| crystal | symmetry | case | functional | remark | result | measured |
|---|---|---|---|---|---|---|
| niobium trisulfide | P2_1/m | - | r2SCAN+D4 | - | net spin moment 0.0 μ_B/atom | - |
| VTi3C4 | Cmmm | - | PBEsol | - | calculated bandgap 0.0 eV | - |
| Nb2Ti3 | I4/mmm | - | optB86b-vdW | - | mean atomic volume 17 A^3/atom | - |
| LiScSi2O6 | C2/c | (110) surface | band alignment in G0W0 (on r2SCAN's bands) | - | G₀W₀ ionization energy (IE) of the lowest-energy facet 9.76 eV; E_vac − E_CBM (G0W0, most stable face) 0.83 eV | - |
| In7TlTe4Se16 | I-4 | - | r2SCAN+rVV10 | - | mean atomic volume 29 A^3/atom | - |
| weberite-type NbTb3O7 | - | - | r2SCAN | - | mean atomic volume 13 A^3/atom | - |
| GaInAg2Te2Se2 | C2 | - | a search for surface states (r2SCAN) | may differ on a face or cut of like energy | calculated energy depth to which empty surface states extend into the bandgap 0.00 eV; calculated energy by which filled surface states extend into the bandgap 0.00 eV; calculated total extent of surface states into the band gap 0.00 eV | - |
| Ga3Sr3SbSi2O14 | P321 | P interstitial defect (P_{i}) | the study of a defect (r2SCAN, against HSE06's band edges) | - | energy of formation of the defect with the Fermi energy at the gap centre, in the growth limit that favours it 5.33 eV; interstitial E_f at EF = Eg/2 (elemental chemical potential) 2.12 eV | - |
| RhTiMg | P4/nmm | - | r2SCAN+rVV10 | - | elastic shear modulus 70 GPa; tensile modulus 171 GPa | - |
| Ga6Mn2Sc3(011) | Pnma | - | RPBE | - | E_ads(H) from RPBE -0.63 eV | - |
| Sc3Te | Cmcm | - | r2SCAN+rVV10 | the magnetic order is undecided | net spin moment 0.2 μ_B/atom | - |
| Tc4Fe3Ga2 | P-1 | - | r2SCAN | - | mean atomic volume 13 A^3/atom | - |
| CoPt3O6 | Cmmm | (021) surface | r2SCAN+U+rVV10 | - | surface energy γ 1.6 J m⁻² | - |
| Sr2Rh3Zn | R-3m | (10-11) surface | r2SCAN | - | surface energy γ 1.0 J m⁻² | - |
| TlNa2Sb4 | Pbam | - | r2SCAN+rVV10 | - | theoretical density 5.70 g/cm^3; ΔE vs. competing phases 42 meV/atom; energy of cohesion 2.47 eV per atom; density of states at the Fermi level 0.18 per eV per atom | - |
| GaNaGe2O6 clinopyroxene | - | - | r2SCAN+rVV10 | - | net spin moment 0.0 μ_B/atom | - |
| CdSbP | C2 | (111) surface | r2SCAN+rVV10 | - | surface energy γ 0.6 J m⁻² | - |
| alpha-silver antimony sulfide | C2/c | - | r2SCAN+rVV10 | - | elastic shear modulus 12 GPa; tensile modulus 31 GPa | - |
| Ga8SrGe3Br32 | C2/m | - | rev-vdW-DF2 | - | mean atomic volume 34 A^3/atom | - |
| calcium thioaluminate | Imma | - | r2SCAN | - | mean atomic volume 20 A^3/atom | - |
| Ga3CoHoGe | I4mm | - | r2SCAN+rVV10 | - | elongation of the equilibrium morphology 1; particle flatness (Wulff model) 1.367; proportion of the equilibrium particle surface occupied by the dominant facet type 25 %; ⟨γ⟩_Wulff 1.43 J m⁻²; energy of formation of a 5 nm nanocrystal -0.309 eV per atom; equilibrium morphology sphericity 0.94 | - |
| In2CdSiAs4 | I-42m | - | r2SCAN+rVV10 | - | net spin moment 0.0 μ_B/atom | - |
| BeHg3S4 | I-42m | - | PBEsol | - | theoretical density 7.02 g/cm^3; ΔE vs. competing phases 27 meV/atom | - |
| Mo3Zn3N | Fd-3m | interstitial Cl | r2SCAN | - | change in total cell magnetisation on addition of one chlorine atom 0.00 μB | - |
| Y2MnSi2 | C2/m | - | r2SCAN | - | theoretical density 4.75 g/cm^3; ΔE vs. competing phases -9 meV/atom; energy of cohesion 4.94 eV per atom; density of states at the Fermi level 0.14 per eV per atom | - |
| zirconium fluoride | P2_1/c | - | r2SCAN | - | mean atomic volume 12 A^3/atom | ZrF4 (P42/m): volume 12.04 Å³/atom (293 K, diffraction) |
| AlGeTe | R-3m | - | r2SCAN | - | net spin moment 0.0 μ_B/atom | - |
| Bi3TeS6(10-2) | P2_1/m | - | LDA | - | surface energy γ 0.3 J m⁻² | - |
| SbSiTe3 | R-3 | - | r2SCAN+D4 | - | interlayer slip barrier per unit area 1.31 meV/Å^2; sliding energy barrier (higher value if there are two interlayer gaps) 1.31 meV/Å^2 | - |
| Nb2Mg2O7 | C2/m | - | derived from HSE06, and from the study of self-trapping (r2SCAN, with the carrier's self-interaction removed), with any spin-orbit correction | - | calculated band gap (including any spin-orbit correction) minus the self-trapped electron level depth 2.98 eV | - |
| Ca3Pt2Ga2 | Pbcm | neutral Ca vacancy, Ca-rich | r2SCAN | - | defect formation enthalpy ΔHf 2.4 eV | - |
| Zr3Hf6N(110) | Cmc2_1 | - | r2SCAN+rVV10 | - | surface energy γ 2.2 J m⁻² | - |